1. wurtzite beryllium monoxide in P63mc: GGA-PBEsol mean atomic volume 6.9 Å³/atom [experimental value: volume = 6.90 Å³/atom (diffraction)]
2. BaCa2CuSi2O8 in P-3m1: GGA-PBEsol formation energy from the elements -2.68 eV atom⁻¹